Calculated properties

revTPSS run on VGe2Sb (R3m) finished: mean atomic volume = 19.2 Å³/atom
DFT-PBEsol run on T′-La2PdO4 (I4/mmm) finished: mean atomic volume = 14.5 Å³/atom [expt.: volume = 14.82 Å³/atom (diffraction)]
DFT-r2SCAN run on Ta5TiN3 (Cm) finished: mean atomic volume = 13.1 Å³/atom
MACE-MPA-0 (machine-learned potential) run on ScIn2GaO6 (R3), biaxial ε∥ = -3%, (0001) plane finished: mean atomic volume = 11.6 Å³/atom
DFT-PBEsol run on Ge2SiCN4O2 (P1) finished: mean atomic volume = 11.0 Å³/atom
DFT-r2SCAN run on Fe2CoNi2 (I4mm) finished: mean atomic volume = 11.3 Å³/atom
BLYP+D3 run on Al2InGaO6 (R3), pressure: 6 GPa finished: mean atomic volume = 10.0 Å³/atom
MACE-MPA-0 (machine-learned potential) run on RuCoNi2Si8 (P4mm) finished: mean atomic volume = 13.7 Å³/atom